HSE06 gives Cr2Ge3O12 (I-4) a computed electronic band gap of 4.29 eV. r2SCAN gives KBa2IrO6 (P21/c) a maximum magnetic moment on an individual atom of 0.75 μB, a saturation magnetic polarisation J$_{s}$ of 0.00 T and an energy by which FM order is favored over the best competing order of -7 meV per magnetic atom. HSE06 gives orthorhombic MgGeN2 (Pna21) a computed minimum direct band gap of 4.18 eV, a computed E$_{g}$^SOC of 4.17 eV, a crystallographic density D$_{x}$ of 4.43 g/cm^3 and an E$_{compound}$ − E$_{competing}$ phases of -249 meV per atom. In the lab, it shows a density of 4.41 g/cm³ (X-ray density, X-ray powder diffraction). In the lab, MgGeN2 (Pna21) shows a band gap of 4.28 eV (film, optical transmittance). r2SCAN predicts that NiSiP (F-43m) has a crystallographic density D$_{x}$ of 4.78 g/cm^3, an E$_{compound}$ − E$_{competing}$ phases of 286 meV per atom, an E$_{coh}$ per atom of 4.36 eV/atom and a D(E$_{F}$) of 0.51 per eV per atom. r2SCAN predicts that the (1 1 2) facet of tetragonal TiAu$_{2}$ (#139) has an E$_{surf}$ of 1.59 J m-2. r2SCAN predicts that monoclinic CsBa$_{2}$Mo$_{2}$ReO$_{12}$ (#15) has a magnetic moment of 0.00 Bohr magnetons per atom. vdW-DF3-opt2 gives monoclinic KCu$_{2}$Sb (#12) a heat of formation of -0.11 eV/atom. r2SCAN predicts that hexagonal Zr$_{2}$Fe$_{2}$GeSi (#174) has a maximum magnetic moment on an individual atom of 2.39 μB, a saturation magnetic polarisation J$_{s}$ of 0.00 T, an absolute spin polarisation at the Fermi level of 0.00 % and an energy by which FM order is favored over the best competing order of -72 meV per magnetic atom.